Computed values

formula & space group & system & experiment & functional & remark & result \\
\hline
the reaction Ru(chd)(CO)3* → Ru(cyclo[CH2CHCHCHCHCH])(CO)3* + H* on Ru(0001) precovered with 10.1 O per nm² & - & 1.59 nm² cell, chd: 1,3-cyclohexadiene & - & rev-vdW-DF2 & this method missed its lab check on clean surfaces' barriers & activation energy from the adsorbed reactant 1.21 eV; transition-state energy relative to the separately adsorbed products 0.90 eV; saddle-point energy with respect to the gaseous reactant -0.30 eV \\
a-InGaZnO (In:Ga:Zn = 1:1:4) & - & Ga atom (bonded to 4 O at 1.80 to 1.85 Å), defect-free, quenched sample 1 & - & LAK on r²SCAN geometries & such values missed their lab check; a learned potential made the glass & C_Q(⁷¹Ga) -14.6 MHz \\
otherwise unpassivated Si(001)-(2×1) & - & reaction PH* → P* + H* (decomposition of an adsorbed fragment; the group's H moves to a surface Si atom that is two bonds from its site) bridging the two atoms of one dimer (Si and Si), 2.36 nm² cell & - & RPBE//r²SCAN+rVV10 & r2SCAN+rVV10 missed its lab check on barriers; the path was followed in a higher electronic state & barrier height 0.89 eV; reverse activation energy 0.77 eV \\
trigonal tellurium & P3121, no. 152 & H_Te center & - & DD-RSH-CAM & an unsure finite-size correction; spin-orbit coupling matters here, and is left out; a charge may not be stable; this method missed its lab check & transition level ε(+1/-1) measured from the VBM 0.04 eV; transition level ε(+1/-1) measured down from the CBM 0.40 eV \\
elemental rhodium (Rh) & Fm-3m, no. 225 & - & volume = 13.75 Å³/atom (diffraction) & RPBE & - & average volume per atom 14 Å^3/atom \\
aqueous reaction HF + H10OSi5 (SMILES O[SiH]1[SiH2][SiH2][SiH2][SiH2]1) → SiHF(OH)(SiH2SiH2SiH2SiH3) & - & undissociated molecules at 1 mol/L in pure water, no explicit solvent & - & LC-ωPBE-D3(BJ)/SMD//B3LYP-D4 & checked against only a few measurements; the continuum hydrates HF too weakly & free energy of reaction ΔGr (T = 25 °C) -111.5 kJ mol⁻¹ \\
amorphous In-Ga oxide (In:Ga = 1:1) & - & O atom (bonded to 3 Ga at 1.83 to 1.96 Å), defect-free, quenched sample 3 & - & r²SCAN & such values missed their lab check; a learned potential made the glass & C_Q(¹⁷O) 5.93 MHz; asymmetry parameter of the nuclear quadrupole interaction 0.17 \\
monoclinic hafnium(IV) oxide & - & Mo_Hf center, net spin 0 μB at charge +2 and 1 μB at charge +1 & - & HISS & the host also self-traps holes; such values missed their lab check & classical (Franck-Condon) emission energy for radiative hole capture at charge +1 1.14 eV; vertical optical ionization energy, hole to the valence band, initial charge state +2 3.19 eV \\
gas-phase dissociation BMe3(NCMe)⁻ → BMe2(NCMe) + CH3⁻ & - & NCMe: acetonitrile & - & ωB97M-V//ωB97X-D3(BJ) & not checked against measurements & dissociation energy at 0 K 2.85 eV \\
H2S on a 2×2 GaAs(100) surface terminated in As dimers, one H per dimer & - & coverage 0.78 per nm², intact & - & RPBE-D3//r²SCAN+rVV10 & not checked against measurements & adsorption energy (negative if bound) -0.30 eV \\
Cl adsorbed on clean Mo(100), coverage 7.6 nm⁻² & - & reaction Cl(g) → Cl(surface), 0.79 nm² cell & - & r²SCAN+rVV10 & this method missed its lab check; r2SCAN+rVV10's magnetism here may be an artefact & mean ΔE_rxn from zero up to this coverage -4.59 eV \\
amorphous Al2O3 surface with an OH density of 7.2 nm⁻² & - & reaction O-H* + Ru(tmm)(CO)3 → O-Ru(CO)3(tmm·H)* (Ru(tmm)(CO)3 = tricarbonyl(trimethylenemethane)ruthenium) at a full inhibitor layer of acetylacetone (enol) (bound by Hacac + OH* → C5H7O2* + H2O; 3.6 per nm²), 1.11 nm² cell & - & r²SCAN+rVV10 & a surface atom is drawn up, over an unknown barrier; an unconfirmed saddle; one patch of a glass that a learned potential made; the slab has a lower form & Bader atomic charge of the O atom taking part in the reaction, at the transition state -1.37 e; Bader atomic charge of the H atom taking part in the reaction, at the transition state 0.44 e; Bader atomic charge of the Ru atom taking part in the reaction, at the transition state 1.06 e; Bader atomic charge of the C atom taking part in the reaction, at the transition state -0.15 e \\
bare W(110) slab & - & MoO2Cl2 adsorbed on a full inhibitor layer of dichlorodimethylsilane (bound by SiMe2Cl2 → SiC2H6* + 2 Cl*; 2.0 per nm²), less one molecule per cell,, 1.48 nm² cell, gas at 10 Pa & - & transition-state theory on optB88-vdW//r²SCAN+rVV10 & not checked against measurements; with estimated vibrations & log₁₀ of the equilibrium fractional surface coverage of the undissociated molecule at 400 °C, reactions excluded 0.0 \\
clean TiN(100) surface & - & reaction Mo(C6H6)2 → C12H11Mo* + H* (by C-H scission, on the surface's metal atoms) at a full inhibitor layer of aniline (bound by aniline → C6H6N* + ½ H2; 4.5 per nm²), 1.78 nm² cell & - & r²SCAN+rVV10 & a spectator ligand has slipped on or left its metal & Bader atomic charge of the Ti atom taking part in the reaction, at the transition state 1.93 e; Bader atomic charge of the C atom taking part in the reaction, at the transition state -0.50 e; Bader atomic charge of the H atom taking part in the reaction, at the transition state 0.39 e \\
amorphous In-Ga-Zn oxide (In:Ga:Zn = 1:2:1) & - & O atom (bonded to 2 In and 2 Zn at 2.05 to 2.19 Å), defect-free, quenched sample 4 & - & r²SCAN & such values missed their lab check; a learned potential made the glass; the sign means little, as η is near 1 & C_Q(¹⁷O) -1.97 MHz; asymmetry parameter of the nuclear quadrupole interaction 0.94 \\
attack of H3PO4 on Si(OH)3-OZr(OH)3 (a cluster representing zirconium silicate) that breaks the Si–O bond in water & - & 3 further explicit waters, etchant at 1 mol/L, associative path & - & r²SCAN-D4/SMD//B3LYP-D4 & this method missed its lab check; the change with temperature is unreliable; the metal has fewer neighbors than in many solids, so may react far more easily than its film; the metal may hold too few waters; forms with a further bridge, which can be much lower, were left out & log10 of the pseudo-first-order Eyring rate constant per bond in s⁻¹ at 80 °C and 1 mol/L etchant 2.3; log10 of the pseudo-first-order Eyring rate constant per bond in s⁻¹ at 160 °C and 1 mol/L etchant 4.2 \\